Computed values

| compound | space group | system | measured | theory | E_f [eV atom⁻¹] |
|---|---|---|---|---|---|
| Nb5Te4 | I4/m | - | - | r2SCAN meta-GGA | -0.4 |
| ZnInPS | R3m | - | - | B3LYP | -0.6 |
| Sc2MgN | P63/mmc | - | - | DFT-LDA | -1.2 |
| La24Al7TiO48 | Cm | - | - | HSE06 hybrid DFT | -3.5 |
| thorium osmium germanide ThOs2Ge2 | No. 139 | - | - | DFT (PBEsol) | -0.4 |
| lanthanum platinum iodide La4Pt2I | No. 166 | - | - | r2SCAN+rVV10 | -1.1 |
| cobalt manganese germanide Co2MnGe | No. 123 | - | Co2MnGe (Fm-3m): formation enthalpy = -126.4 kJ/mol (powder, 298 K, high-temperature direct synthesis calorimetry) | r2SCAN meta-GGA | -0.2 |
| Gd2Mo2O7 | I41/a | - | - | r2SCAN+U | -2.9 |
| YLa4Si2B8 | No. 127 | - | - | r2SCAN meta-GGA | -0.6 |
| yttrium chromium fluoride Y11CrF36 | No. 1 | - | - | r2SCAN meta-GGA | -4.3 |
| strontium bismuth bromide Sr3BiBr3 | No. 214 | - | - | r2SCAN+rVV10 | -1.9 |
| nickel platinum silicide Ni2PtSi | No. 140 | - | - | r2SCAN meta-GGA | -0.5 |
| strontium nickel oxide SrNi4O8 | No. 166 | - | - | r2SCAN+U+rVV10 | -1.2 |
| skutterudite Co2Ge3S3 | R-3 | - | - | r2SCAN meta-GGA | -0.4 |
| tantalum gallium hydride Ta2GaH | No. 194 | non-spin-polarized | - | r2SCAN meta-GGA | -0.2 |
| Cd4BeTe5 | I-4 | - | - | r2SCAN+rVV10 | -0.5 |